DFT results

Crystal & Space group & System & measured & Method & Remark & Result \\
\hline
CrGeTe3 & R-3 & - & - & r²SCAN+rVV10 & - & theoretical Eg (direct) 1.01 eV \\
SrPd2AuAl2 & Cmmm & - & - & r²SCAN & - & net spin moment 0.00 μB/atom \\
Mg2TcO4 & Imm2 & - & - & r²SCAN & - & average volume per atom 10.9 Å³ per atom \\
Re2NiIr3 & P-62m & - & - & r²SCAN & - & average volume per atom 13.7 Å³ per atom \\
Cu3PS4 & I-42m & - & Cu3PS4 (Pmn21): volume 17.52 Å³/atom (diffraction) & HSE06 & - & average volume per atom 17.6 Å³ per atom \\
LiScPtSi & F-43m & - & - & r²SCAN & - & mass density 7.75 g/cm3; energy relative to the most stable decomposition products -25 meV atom⁻¹; cohesion energy 4.97 eV atom⁻¹ \\
MnCl2 & Pnnm & - & - & a study of an altermagnet's splitting in HSE06 (with r²SCAN's k-mesh correction) & from a coarse k-mesh & HSE06 mean altermagnetic band splitting 0.118 eV \\
Tl2MgMnO6 & R-3 & - & - & r²SCAN & - & maximum local magnetic moment 2.49 Bohr magnetons; magnetization 0.00 T; E(lowest non-FM order) − E(FM) -17 meV per magnetic atom \\
SrPdTe & P63/mmc & - & - & GGA-PBE & - & mass density 6.57 g/cm3; energy relative to the most stable decomposition products 16 meV atom⁻¹; cohesion energy 3.73 eV atom⁻¹; density of states at the Fermi level 0.01 per eV per atom \\
MnV4O5 & C2/m & transition: Néel & - & r²SCAN disordered spins, mean field & - & Néel temperature in the mean-field approximation from disordered local moments 897 K \\
low quartz (SiO2) & - & - & band gap 9.0 eV (quartz, approximate) & DD-r²SCANH & - & theoretical VBM–CBM gap 10.63 eV \\
Hg3Mn2S3 & Cm & - & - & r²SCAN+rVV10 & - & net spin moment 0.00 μB/atom \\
CrTiO3 & C2 & - & - & r²SCAN+U & - & average volume per atom 10.3 Å³ per atom \\
NaOsB2O6 & P21 & - & - & r²SCAN & - & average volume per atom 11.7 Å³ per atom \\
CsCuFeF6 & P21 & - & - & r²SCAN+rVV10 & - & mass density 4.48 g/cm3; energy relative to the most stable decomposition products -7 meV atom⁻¹; cohesion energy 4.22 eV atom⁻¹ \\
Cr3CAs & Cmcm & NM calculation & - & r²SCAN & - & average volume per atom 11.1 Å³ per atom \\
CdAl2HfS6 & P-3m1 & - & - & HSE06 & - & theoretical VBM–CBM gap 0.71 eV \\
K7Fe2F11 & Cmmm & - & - & r²SCAN+U & - & net spin moment 0.00 μB/atom \\
RbZnPS4 & I-4 & - & - & r²SCAN+rVV10 & - & net spin moment 0.00 μB/atom \\
Ca2CrWO6 & P21/c & - & - & r²SCAN+U+rVV10 & - & mass density 6.08 g/cm3 \\
Hf3Ni3Sb4 & I-43d & - & - & GGA-PBE & - & heat of formation -0.56 eV atom⁻¹ \\
MgTiN2 & R-3m & - & - & r²SCAN & - & mass density 4.26 g/cm3; energy relative to the most stable decomposition products -119 meV atom⁻¹; cohesion energy 5.56 eV atom⁻¹ \\
MnOsF7 & P3m1 & - & - & HSE06 & - & Eg^HSE06 1.92 eV \\
ordered Sr0.5Ca0.5ZrO3 & P21/m & - & - & r²SCAN & - & heat of formation -3.58 eV atom⁻¹ \\
V2ReO6Cl2 & P-3m1 & - & - & r²SCAN+rVV10 & - & average volume per atom 15.9 Å³ per atom \\
AuInP2S6 & P-31c & - & - & HSE06 & - & theoretical VBM–CBM gap 1.59 eV \\
IrGe3P3 & Cm & - & - & r²SCAN & - & theoretical VBM–CBM gap 1.31 eV \\
CsCo2O4 & I-4 & - & - & r²SCAN+U & - & heat of formation -1.17 eV atom⁻¹ \\
UFeB2 & Pnma & - & - & r²SCAN & - & average volume per atom 11.2 Å³ per atom \\
EuIr2GeAs & I4mm & - & - & r²SCAN & - & net spin moment 0.00 μB/atom \\
LaMg2H7 & P41212 & - & - & HSE06 & - & theoretical VBM–CBM gap 3.44 eV \\
NiPtAs & P-62m & - & - & r²SCAN & - & mass density 12.58 g/cm3; cohesion energy 4.47 eV atom⁻¹; density of states at the Fermi level 0.822 per eV per atom \\